Computed values

HSEsol gives bcc Cr a calculated bandgap energy of 0.00 eV. Experiment gives it a band gap of 0 eV (a metal, no gap).
evGW0 predicts that F3In (R-3c, #167) (r2SCAN-optimized structure) has a calculated bandgap energy of 9.08 eV. Experiment gives it a band gap of 8.2 eV.
r²SCAN+rVV10 predicts that cubic Br6Cs2Sn has a calculated bandgap energy of 1.66 eV.
r²SCANh gives Ba2GdInTe5 (Cmc21) a calculated bandgap energy of 1.60 eV.